Simulation summary

1. HfSi3C2Ge2 (P3m1): PET-OMAD-S (machine-learned potential) volume per atom 14.7 Å³ per atom
2. A15 V3Sb: DFT-PBE volume per atom 15.0 Å³ per atom [lab value: volume = 15.07 Å³/atom (diffraction)]
3. BC8 Ge: DFT-r2SCAN volume per atom 21.2 Å³ per atom [lab value: Ge (Fd-3m): volume = 22.63 Å³/atom (diffraction)]
4. ordered Hf0.5Ti0.5O2 (P-4m2): MACE-MPA-0 (machine-learned potential) volume per atom 10.7 Å³ per atom
5. Ga2AsBr (P-6m2): DFT (LDA) volume per atom 28.6 Å³ per atom
6. ZnPt (Pm-3m): DFT (LDA) volume per atom 13.5 Å³ per atom [lab value: ZnPt (P4/mmm): volume = 14.40 Å³/atom (diffraction)]
7. NbP (P63/mmc): DFT-PBEsol volume per atom 15.5 Å³ per atom
8. CsK3Hg4Sb4 (P2/m), +1.5% uniaxial strain along [100]: PET-OMat-S (machine-learned potential) volume per atom 38.3 Å³ per atom
9. Pt (Fm-3m), +1.6% biaxial strain in the (001) plane: MEAM (force field) volume per atom 15.2 Å³ per atom [lab value: unstrained Pt (Fm-3m): volume = 15.09 Å³/atom (diffraction)]
10. KGaSe2 (I-42d): DFT-PBEsol volume per atom 28.4 Å³ per atom
11. LaTaSe4 (Cmc21): DFT-r2SCAN volume per atom 26.7 Å³ per atom
12. CoZnTe2 (P-3m1): DFT-PBEsol volume per atom 19.6 Å³ per atom
13. Na2GaBC2 (P-6m2): PET-MAD-S 1.6 (machine-learned potential) volume per atom 12.5 Å³ per atom
14. BaAl2HfO6 (P4/mmm): MACE-MPA-0 (machine-learned potential) volume per atom 10.8 Å³ per atom
15. TaSnSe4 (P-3m1), +1.5% biaxial strain in the (0001) plane: PBE+D3(BJ) volume per atom 23.8 Å³ per atom
16. Cu2CdSnTe2S2 (Fmm2), +2% biaxial strain in the (001) plane: DFT-r2SCAN volume per atom 25.8 Å³ per atom
17. NbWSe2Te2 (P3m1), -1.5% biaxial strain in the (0001) plane: optB88-vdW volume per atom 24.5 Å³ per atom
18. InGa3SeS3 (P3m1): PBEsol+D3(BJ) volume per atom 22.0 Å³ per atom
19. RuIr (P4/mmm), +0.75% biaxial strain in the (001) plane: DFT-PBEsol volume per atom 13.8 Å³ per atom
20. MoCu5 (Cm): DFT-r2SCAN volume per atom 12.4 Å³ per atom
21. ZnV2O6 (C2), at 20 GPa: DFT-PBEsol volume per atom 9.5 Å³ per atom [lab value: ZnV2O6 (C2) at ambient pressure: volume = 11.07 Å³/atom (diffraction)]
22. Cd3Hg2S3Se2 (R3m): Stillinger-Weber (force field) volume per atom 26.1 Å³ per atom
23. Mn4Sn2O9F2 (C2/m): PBE+U volume per atom 11.9 Å³ per atom
24. LuSi2NbO8 (I-4m2), +1.5% biaxial strain in the (001) plane: DFT (LDA) volume per atom 10.8 Å³ per atom